First-principles data

HSE run on Ni2TiSn (Fm-3m) finished: E_f = -0.50 eV atom⁻¹; vs measured: formation enthalpy -187 kJ/mol (298 K, direct reaction calorimetry)
r2SCAN+U, corrected for spin-orbit coupling run on Mn3Ta2O8 (I4_1/a) finished: E_f = -2.68 eV atom⁻¹
revPBE run on Heusler Co2FeSi finished: E_f = -0.34 eV atom⁻¹; vs measured: formation enthalpy -154 kJ/mol (powder, 298 K, high-temperature direct synthesis calorimetry)
LDA run on SrMg3SiN4 (I41/a) finished: E_f = -1.29 eV atom⁻¹
r2SCAN, corrected for spin-orbit coupling run on Cs2NaBiCl6 (Fm-3m) finished: E_f = -1.83 eV atom⁻¹
GGA-PBE run on Zr2Ag (I4/mmm) finished: E_f = -0.12 eV atom⁻¹
vdW-DF-cx run on Heusler Co2TiSi finished: E_f = -0.70 eV atom⁻¹; vs measured: formation enthalpy -245.6 kJ/mol, or -0.6364 eV/atom (powder, 298 K, high-temperature direct synthesis calorimetry)
RPA run on HfAu2 (I4/mmm), on the r2SCAN structure finished: E_f = -0.54 eV atom⁻¹
HSEsol run on Tl4PbTe3 (I4/mcm) finished: E_f = -0.35 eV atom⁻¹
r2SCAN, corrected for spin-orbit coupling run on wurtz-kesterite Li2ZnSnSe4 finished: E_f = -0.95 eV atom⁻¹
HSE run on PbCu2O2 (C2/c) finished: E_f = -0.72 eV atom⁻¹
GGA-PBE run on NdTe2 (P4/nmm) finished: E_f = -1.26 eV atom⁻¹
MACE-MPA-0 (a learned potential that was trained on PBE), at its own relaxed structure and not DFT's run on C15 YIr2 finished: E_f = -0.80 eV atom⁻¹; vs measured: formation enthalpy -178.2 kJ/mol (powder, direct synthesis calorimetry at 1473 K)
RPBE run on tetragonal WSi2 (I4/mmm) finished: E_f = -0.30 eV atom⁻¹; vs measured: formation enthalpy -91.8 kJ/mol, or -0.317 eV/atom
PBE+D3 run on Aurivillius-phase SrBi2Nb2O9 (Cmc2_1) finished: E_f = -2.34 eV atom⁻¹
r2SCAN+rVV10, corrected for spin-orbit coupling run on K2Sn2S5 (C2/c) finished: E_f = -0.93 eV atom⁻¹